Computed values

MgO (Fm-3m), (001) surface, 4.2 Å film; HSE; ionization energy 6.37 eV; vs experimental value: MgO (Fm-3m): ionisation energy 6.7 eV (MIES)
Ti2VCN2 (Immm), (010) slab, d_slab = 6.2 Å; PET-OMat-S (machine-learned potential); surface energy 1.15 J/m²
WP2 (tungsten diphosphide) (C2/m), (100) slab, d_slab = 14.9 Å; GGA-PBE; work function 4.65 eV
BiSb3Te6 (Cm), neutral Te vacancy (site 4 of 6), 30-atom cell, from the pure elements; PET-OMAD-S+D3(BJ) (machine-learned potential); formation energy 1.47 eV
Au3Cd (Pm-3m), (111) slab, d_slab = 4.9 Å; GGA-PBE; work function 4.62 eV
Fe2P-type barium chloride; PBE+D4; volume 29.9 Å³ per atom; vs experimental value: BaCl2 (Fm-3m): volume 32.95 Å³/atom (diffraction)
Sn2GeSi3N8 (C2), neutral antisite Ge on the Sn sublattice, 28-atom host supercell, chemical potentials taken from the elemental phases; SevenNet-0 (machine-learned potential); formation energy -0.69 eV
RhCo4 (I4/m), (110) slab, d_slab = 7.9 Å; GGA-PBEsol; density of states within about 0.2 eV of the Fermi level 1.288 states/eV per atom; spin polarisation near the Fermi level -54.94 %; largest spin moment on one atom 1.960 μB
Hg5Se4Te (I-4m2), (100) surface, 6.6 Å film; HSE; electron affinity 4.35 eV
Ga3AsSb2 (I-4m2), (100) slab, d_slab = 4.2 Å; AM05; ionization energy 4.66 eV
TiAl (titanium aluminide) (P-6m2), neutral interstitial N, 36 atoms per supercell; PW91; density of states within about 0.4 eV of the Fermi level 0.996 states/eV per atom
CdIn2S4 (cadmium indium sulfide) (Ama2); r²SCAN; formation energy -0.75 eV per atom